First-principles data

r2SCAN+U predicts that trigonal SrNiTeO₆ in P312 has an atomic volume of 13 Å³ per atom.

a learned potential, on a structure that the potential relaxed and DFT didn't gives Pt4Si in I4/mcm a volume after relaxation with a machine-learning interatomic potential instead of DFT of 14.88 Å³ per atom, a formation energy from a machine-learning potential on its own relaxed structure without DFT relaxation of -0.326 eV per atom and an energy relative to competing phases from a machine-learning potential, on a geometry optimized with the potential but not with DFT of 67 meV atom⁻¹.

r2SCAN+rVV10 gives the (111) surface of AcH3 in Fm-3m a surface energy of 0.8 J m⁻².

r²SCAN gives NdOsSi in Pnma a ΔEf of -0.6 eV per atom.

Our DFT code (PBEsol) predicts that SiO2: α-quartz with 2 H added, in charge state +2, structure e2789e has an E − E_start of -0.75 eV.

r²SCAN gives hexagonal EuThF₆ in P-6m2 a ΔEf of -4.3 eV per atom.

r2SCAN+rVV10 predicts that Zr6CI12 in R-3 has a calculated electronic band gap of 0.3 eV.

VASP (PBEsol with hybrid band edges) predicts that aluminum-doped 4H-SiC with a doping concentration of 10^19 cm⁻³, annealed at 1250 °C after growth at 1400 °C, an anion share of 0.9 and a hydrogen pressure of 10^−4 bar (remark: hydrogen from H2 or its compound with the anion, whichever gives it the lower chemical potential) has a log10 of the free hole concentration p in cm⁻³ of 16.61, a compensating charge density (log10 of the value in cm⁻³) of 15.86, a log10 dopant solubility [cm^-3] of 19.00 and a solute supersaturation Δμ of -0.00124 eV.

r²SCAN predicts that tetragonal Th₂N₂Te in I4/mmm has a calculated electronic band gap of 2.0 eV.

r²SCAN gives trigonal NaGaH₂ in P3₁21 an atomic volume of 14 Å³ per atom.

GGA-PBE predicts that L10 VPt has a magnetization M of 0.0 μB/atom.

HSE06 predicts that trigonal yttrium oxyselenide in P-3m1 has a ΔEf of -3.3 eV per atom.

GGA-PBE gives cubic La₃Bi in Pm-3m a ρ of 7.93 g cm⁻³, a formation energy with respect to competing phases of 45 meV atom⁻¹, a cohesive energy Ec of 4.33 eV per atom and a DOS(EF) of 1.34 per eV per atom.

HSE06 gives KTeF5 in Pbcm a calculated electronic band gap of 6.9 eV.

Our DFT code (r2SCAN, Freysoldt) predicts that fourfold vacancy beside Sc and Hf in Y2O3 at Δμ(O) = −4 eV has an adiabatic detrapping energy of the first captured electron of 2.40 eV, a relaxation energy of the first added electron of 1.02 eV, a correlation energy (U) of 0.747 eV and a binding energy (BE) of -0.208 eV.

VASP (PBEsol) gives Ga-doped Ge with a doping level of 10^19.7 cm⁻³ and a growth temperature of 900 °C (remark: an upper limit) a compensating charge density (log10 of the value in cm⁻³) of 12.

r²SCAN predicts that tetragonal LuPd in P4/nmm has an atomic volume of 22 Å³ per atom. Experiment gives LuPd (Pm-3m) a volume of 20.04 Å³/atom (diffraction).

GGA-PBE gives a (010)-oriented surface of orthorhombic LaRe₄Si₂ in Cmmm a surface energy of 1.4 J m⁻².

RPBE gives a (121)-oriented surface of orthorhombic La₃Cu₄Ge₄ in Immm a dissociative adsorption barrier of gas-phase H₂ (RPBE) of 0.25 eV and an ETS for H₂ dissociation in RPBE of 0.25 eV.

r²SCAN predicts that VGa2 in I41/amd has a magnetization M of 0.0 μB/atom.

HSE (33% exact exchange) defect calculations gives InP with 10^18.4 magnesium dopant atoms per cubic centimetre, synthesized at 1000 °C with the anion share set to 0.7 an acceptor depth of 0.0331 eV.

HSE06 level and multiphonon plus radiative capture, with detailed balance predicts that the C dopant in Al₁Ga₃₅N₃₆ has a peak temperature in the DLTS spectrum of 435 K.

Our DFT code (r2SCAN) predicts that GaP doped to 10^17.7 cm⁻³ with beryllium, grown at 850 °C in 10^−1 bar of hydrogen with the anion chemical potential a fraction 0.45 of the way from the anion-poor to the anion-rich limit, and subsequently annealed at 550 °C (remark: an upper limit) has a compensating charge density (log10 of the value in cm⁻³) of 12.

VASP (HSE06 on PBE+U geometries) predicts that the Ba–O pair in the 700 nm Ga₁₃In₂₃N₃₆ layer doped at 1×10¹⁷ cm⁻³ has a trap level above the valence band edge of 0.6293 eV, an open-circuit voltage of 0.748 V and a log10 of the dark current per unit area of -8.93 A/cm².

r²SCAN predicts that ZnSeO3 in Pnma has a calculated electronic band gap of 4.2 eV.

r²SCAN predicts that rhombohedral ordered Ga₀.₅Al₁.₅O₃ in R3 has a ρ of 4.67 g cm⁻³, a formation energy with respect to competing phases of 10 meV atom⁻¹ and a cohesive energy Ec of 6.06 eV per atom.

r²SCAN predicts that K4SiO4 in P42/nmc has a ρ of 2.74 g cm⁻³ and a cohesive energy Ec of 4.35 eV per atom.

GGA-PBE predicts that orthorhombic Ba₅LaBi₃ in Fmmm has a magnetization M of 0.0 μB/atom.

r²SCAN predicts that trigonal Mg₃Ti₂O₅ in P-3m1 has a ρ of 4.42 g cm⁻³, a formation energy with respect to competing phases of 54 meV atom⁻¹ and a cohesive energy Ec of 5.72 eV per atom.

GGA-PBE gives rhombohedral Sr₅Al₉ in R-3m a ΔEf of -0.3 eV per atom.

r2SCAN+rVV10 gives trigonal MgIBr in P-3m1 a magnetization M of 0.0 μB/atom.

r²SCAN predicts that rhombohedral BiCd₂GaO₆ in R3 has a ΔEf of -1.3 eV per atom.